Computed values

DFT (r2SCAN) run on MnSnSe3 (R3), +2% uniaxial strain along [0001], other dimensions held finished: theoretical band-gap energy = 0.00 eV
GFN1-xTB (tight binding) run on In₃P₂As (C222₁) finished: polycrystalline longitudinal sound velocity = 4.288 km s⁻¹, transverse wave speed cT in a polycrystalline solid = 2.074 km s⁻¹, ΘD (elastic) = 231.2 K
PBE+D3(BJ) run on ZrSeTe (P3m1) finished: DOS within ~0.2 eV of EF = 0.259 states/eV per atom, average vF = 4.218 10⁵ m/s, Drude plasma energy ħω_p averaged over directions = 2.252 eV, unscreened plasma energy in the basal plane = 2.679 eV, ħω_p,c = 0.930 eV, ρ × λ (directional average) = 48.01 10⁻¹⁶ Ω m²
r2SCAN+rVV10 run on SnMgS₂ (I4mm) finished: orientationally averaged effective hole mass (harmonic average) = 0.342 m₀
HSE06@PBE run on NaGaSe₂ (I4/mcm) finished: theoretical band-gap energy = 2.43 eV
DFT (LDA) run on In2S3 (I41/amd), -1% biaxial strain in the (001) plane finished: perpendicular strain ε⊥ along the (001) normal = 1.347 %
HSE06@PBE run on tungsten trioxide (Pm-3m) finished: theoretical minimum direct band gap = 3.234 eV [lab value: WO3 (P21/c): smallest direct gap = 3.5 eV (direct optical gap, photoelectrochemical)]
PET-OMat-S+D3(BJ) (machine-learned potential) run on indium nitride, +1% biaxial strain in the (0001) plane finished: atomic volume = 15.9 Å^3/atom [lab value: unstrained InN (P63mc): volume = 15.39 Å³/atom (diffraction)]
TPSS run on HfSi4C3Ge2 (R3m) (remark: doubtful: it includes the strain energy of another functional's geometry) finished: formation energy from the elements = -0.02 eV per atom
DFT-PBE run on L12 FePd₃ finished: DOS within ~0.2 eV of EF = 0.826 states/eV per atom, average vF = 3.094 10⁵ m/s, electron spin polarization in an energy window around EF = -46.81 %, maximum local spin moment = 3.380 μ_B [lab value: ordered moment = 2.86 μB (for Fe, ordered alloy, neutron diffraction)]
DFT-PBE run on PdNi₃Ge₄ (Pm), +1% uniaxial strain along [010] finished: DOS within ~0.2 eV of EF = 0.341 states/eV per atom, elastic strain energy = 0.437 meV atom⁻¹, uniaxial stress (tension positive) = 0.948 GPa
DFT-PBE run on InGaS₃ (C2/m) finished: a-axis lattice constant = 16.81 Å, cell length b = 3.798 Å, c = 7.221 Å, crystallographic density Dx = 4.131 g/cc, mean distance to the closest neighbouring atom = 2.364 Å, β (conventional cell) = 101.7 °
DFT-PBE run on ordered Sc₀.₅In₀.₅N (R-3m), +3% biaxial strain in the (10-10) plane, other dimensions held finished: elastic strain energy = 27.62 meV atom⁻¹, average in-plane normal stress (+ tensile, − compressive) = 11.07 GPa
SevenNet-0 (machine-learned potential) run on NaLiTa2O6 (Cmmm) finished: arithmetic mean of the Voigt and Reuss shear moduli = 98.07 GPa, VRH-averaged elastic modulus E = 238.1 GPa, polycrystalline Poisson's ratio ν (Hill average) = 0.214, polycrystalline longitudinal sound velocity = 6.302 km s⁻¹, transverse wave speed cT in a polycrystalline solid = 3.802 km s⁻¹, ΘD (elastic) = 547.6 K
DFT-PBE run on Dy₂V₁₀Fe₃ (P4/mbm) finished: formation energy from the elements = 0.38 eV per atom
DFT-PBEsol run on cesium (Im-3m) finished: DOS within ~0.2 eV of EF = 1.277 states/eV per atom, average vF = 5.315 10⁵ m/s, arithmetic mean of the Voigt and Reuss shear moduli = 0.69 GPa, VRH-averaged elastic modulus E = 1.87 GPa, C11 = 2.34 GPa, C12 = 1.93 GPa [lab value: shear modulus = 0.65 GPa (bcc), Young's modulus = 1.7 GPa (bcc, 300 K, annealed), C11 = 2.47 GPa (bcc), C12 = 2.06 GPa (cubic, single crystal, 78 K)]
MACE-MPA-0 (machine-learned potential) run on ordered Sn₀.₅Si₀.₅O₂ (P-3m1) (remark: without LO-TO splitting) finished: highest phonon wavenumber at q = 0 (without LO–TO splitting) = 1087 cm^-1
MACE-MPA-0 (machine-learned potential) run on zb-manganese arsenide finished: formation energy from the elements = 0.13 eV per atom [lab value: MnAs (NiAs type, P63/mmc): formation enthalpy = -57.7 kJ/mol (298 K)]
HSE06@PBE run on Y₃In₄AlN₈ (C222), +1.5% uniaxial strain along [100] finished: theoretical minimum direct band gap = 1.828 eV
DFT-PBE run on Cd2PtZn (P4/mmm), -3.6% biaxial strain in the (001) plane (remark: doubtful) finished: average vF = 9.553 10⁵ m/s
DFT (r2SCAN) run on Be2Ta (Fd-3m), at 9 GPa finished: a-axis lattice constant = 6.405 Å, crystallographic density Dx = 10.06 g/cc, mean distance to the closest neighbouring atom = 2.395 Å [lab value: Be2Ta (Fd-3m) at ambient pressure: density = 9.79 g/cm³ (powder, pycnometry); Be2Ta (MgCu2 type, Fd-3m) at ambient pressure: a = 6.51 Å]
DFT (LDA) run on La₂ScNb (Pmm2) (remark: doubtful) finished: mean distance to the closest neighbouring atom = 3.111 Å
DFT (LDA) run on ordered Sn₀.₂₅Ge₀.₇₅ (P3m1) finished: formation energy from the elements = 0.06 eV per atom
DFT (r2SCAN) run on rock-salt indium monotelluride finished: atomic volume = 30.2 Å^3/atom [lab value: volume = 29.22 Å³/atom (diffraction)]